DFT results

Calculations on HfCr4C5 (R-3m) with PET-OMat-S (machine-learned potential) yield an atomic volume of 9 Å³/atom.
With DFT-PBE, we obtain for HfVO4 (P-4m2) an atomic volume of 10 Å³/atom.
With MACE-MPA-0 (machine-learned potential), we obtain for monoclinic CdMgTe₆Zn₄ (No. 5) an atomic volume of 32 Å³/atom.
With MACE-MPA-0 (machine-learned potential), we obtain for hercynite (Al₂FeO₄) (uniaxial strain ε = -2% along [110]) an atomic volume of 10 Å³/atom. Experimentally, unstrained Al2FeO4 (Fd-3m) has a volume of 9.69 Å³/atom (diffraction).
With RPBE, we obtain for monoclinic ordered Hg₀.₁₂₅Mg₀.₈₇₅Te (No. 6) an atomic volume of 36 Å³/atom.
With DFT-PBE, we obtain for C14 Cr₂Ta an atomic volume of 14 Å³/atom. Experimentally, Cr2Ta (P63/mmc) has a volume of 14.11 Å³/atom (diffraction).
Calculations on high-temperature clinoenstatite (MgO₃Si) (ε_biax = +0.5% in the (010) plane) with PET-OMat-S (machine-learned potential) yield an atomic volume of 11 Å³/atom. In the lab, unstrained MgO3Si (Pbca) shows a volume of 10.41 Å³/atom (diffraction).
Calculations on monoclinic CdNi₂O₄Zn (No. 8) with DFT-PBE (remark: not the ground state) yield an atomic volume of 13 Å³/atom.
With rVV10, we obtain for rhombohedral P₂PbSi (No. 160) (under 4 GPa pressure) an atomic volume of 24 Å³/atom.
With MACE-MPA-0 (machine-learned potential), we obtain for monoclinic Ag₃Ir₂LiO₆ (No. 12) (uniaxial strain ε = -3% along [010]) an atomic volume of 13 Å³/atom. Experiment gives unstrained Ag3Ir2LiO6 (C2/m) a volume of 12.60 Å³/atom (298 K, diffraction).
Calculations on orthorhombic NiPdSi₂ (No. 26) (ε_biax = -1% in the (100) plane) with PET-OMat-S (machine-learned potential) yield an atomic volume of 13 Å³/atom.
Calculations on Sn4GeSi7 (Pm) (-3% biaxial strain in the (001) plane) with DFT-PBEsol yield an atomic volume of 23 Å³/atom.
Calculations on tetragonal Al₂CuRh (No. 123) (ε_biax = +1% in the (001) plane) with PET-OMAD-S (machine-learned potential) yield an atomic volume of 13 Å³/atom.
With MACE-MPA-0 (machine-learned potential), we obtain for Ta2Nb3C2N3 (Amm2) (+2.4% biaxial strain in the (001) plane) an atomic volume of 12 Å³/atom.
With CHGNet 0.3.0 (machine-learned potential), we obtain for rhombohedral Fe₃NiO₆ (No. 146) an atomic volume of 10 Å³/atom.
Calculations on orthorhombic AuFeGe₂Pd₂ (No. 62) with DFT-PBE yield an atomic volume of 15 Å³/atom.
Calculations on Ga8P3NAs4 (R3m) with DFT-PBEsol yield an atomic volume of 20 Å³/atom.
With SevenNet-l3i5 (machine-learned potential), we obtain for B1 CTa an atomic volume of 11 Å³/atom. Experiment gives it a volume of 11.04 Å³/atom (diffraction).
Calculations on hexagonal Ge₃Ti₅ (No. 193) (ε_biax = -3% in the (112̄0) plane) with MACE-MPA-0 (machine-learned potential) yield an atomic volume of 16 Å³/atom. Experiment gives unstrained Ge3Ti5 (P63/mcm) a volume of 16.06 Å³/atom (diffraction).
Calculations on trigonal Al₄InN₆P (No. 156) with PET-OMat-S (machine-learned potential) yield an atomic volume of 12 Å³/atom.
With WC, we obtain for rhombohedral In₄NP₂Sb (No. 160) (ε_biax = +1% in the (0001) plane) an atomic volume of 26 Å³/atom.
With MACE-MPA-0 (machine-learned potential), we obtain for Al2NP (R3m) (-2% uniaxial strain along [1-100]) an atomic volume of 15 Å³/atom.
Calculations on orthorhombic CoCu₃Ni₂ (No. 47) (uniaxial strain ε = -2% along [010]) with DFT-PBE yield an atomic volume of 11 Å³/atom.
With PET-OMat-S (machine-learned potential), we obtain for tetragonal MnNi₅Pd₆ (No. 123) an atomic volume of 13 Å³/atom.
Calculations on hexagonal TeZn (No. 186) with PBE+D3 yield an atomic volume of 29 Å³/atom. As measured, TeZn (F-43m) has a volume of 28.08 Å³/atom (diffraction).
With MACE-MPA-0 (machine-learned potential), we obtain for monoclinic ordered HgSe₀.₅Te₀.₅ (No. 3) an atomic volume of 32 Å³/atom.
With MACE-MPA-0+D3(BJ) (machine-learned potential), we obtain for rhombohedral AlBiO₃ (No. 167) an atomic volume of 11 Å³/atom.
Calculations on rhombohedral C₂TiV (No. 166) with DFT-PBEsol yield an atomic volume of 9 Å³/atom.
Calculations on trigonal ordered Ge₀.₅Si₄.₅C (No. 156) (ε_biax = +2.25% in the (0001) plane) with PET-MAD-S 1.6 (machine-learned potential) yield an atomic volume of 18 Å³/atom.
With DFT-PBEsol, we obtain for rhombohedral C₂GePb (No. 160) an atomic volume of 17 Å³/atom.
With DFT (LDA), we obtain for rhombohedral Cu₃Ni (No. 166) (ε_biax = -1% in the (0001) plane) an atomic volume of 10 Å³/atom.
With DFT (LDA), we obtain for hexagonal Na₂Nb₃S₆Te (No. 189) an atomic volume of 20 Å³/atom.